First-principles data

* PbSi2Ge3 (Imm2), (010) surface, 12.2 Å film: PBEsol surface energy 1.0 J/m²
* TiSiO4 (Pmn21): rigid-ion Morse (force field) volume 9 Å³ per atom
* (100)-oriented PtSi2Zr surface (Pmn21, orthorhombic), 4.1 Å thick: PET-MAD-S 1.6 (machine-learned potential) surface energy 1.4 J/m²
* (110)-oriented CdTe surface, 6.9 Å thick: PBE+D3 ionization energy 5.2 eV; vs measured: ionisation energy = 5.8 eV ((110) face)
* (11-20)-oriented CHfOZr surface (R3m, rhombohedral), 8.1 Å thick: r2SCAN density of states within about 0.2 eV of the Fermi level 0.484 states/eV per atom
* (110)-oriented AuPtTi2 surface (P4/mmm, tetragonal), 8.0 Å thick: PET-OMat-S (machine-learned potential) surface energy 1.7 J/m²
* Al3PAs2 (Imm2), neutral Al vacancy (next to 2 As and 2 P), 30-atom cell: r2SCAN mean outward shift of the defect site's first shell of neighbours -0.009 Å, largest shift of a host atom 0.163 Å
* NaBiH6 (R-3), neutral Bi-on-Na antisite, under -1.5% of biaxial strain in the (0001) plane, 32-atom cell, from the pure elements: PBE+D3(BJ) (remark: doubtful: it includes the strain energy of another functional's geometry) formation energy 0.6 eV
* HfSiO4 (I41/amd), neutral Si vacancy, 36-atom cell, from the pure elements: MACE-MPA-0 (machine-learned potential) formation energy 14.7 eV
* C2SnZr (P3m1, trigonal), neutral V(C) (site 4 of 8), 48 atoms per supercell, pure elements as reference: r2SCAN+D3(BJ)-ATM (remark: doubtful: it includes the strain energy of another functional's geometry) formation energy 2.3 eV
* NbO, (110)-cut slab, thickness ≈ 8 Å, W substituted for the outermost Nb: PBE work function 4.4 eV
* ZnCdAl4O8 (F-43m): HSE06@PBE calculated widest gap near the Fermi level 4.750 eV, calculated gap between filled and empty levels 4.750 eV